DFT results

mBEEF predicts that ordered Ge₀.₆₂₅Si₀.₃₇₅ (Cm, #8) (+2% (010) biaxial strain) has a volume per atom of 22 Å³ per atom.

SOGGA11 predicts that Zr2C (P-31m) has a volume per atom of 17 Å³ per atom.

SG4 predicts that Mo₃Co₃Al₂ (R32, #155) (under 8 GPa pressure) has a volume per atom of 13 Å³ per atom.

As measured, Ba2SiO4 (Pnma) has a volume of 15.84 Å³/atom (diffraction). LDA gives Ba₂SiO₄ (Fddd, #70) a volume per atom of 17 Å³ per atom.

r2SCAN predicts that Cu₃TaS₂Te₂ (Cmm2, #35) has a volume per atom of 24 Å³ per atom.

SevenNet-0 (machine-learned potential) predicts that PbScO₂F (P2₁/m, #11) has a volume per atom of 17 Å³ per atom.

PET-OMAD-S (machine-learned potential) gives Ga4BiSb3 (P-43m) a volume per atom of 29 Å³ per atom.

PET-OMat-S (machine-learned potential) predicts that Ag₂HgSiSe₃Te (Cm, #8) has a volume per atom of 28 Å³ per atom.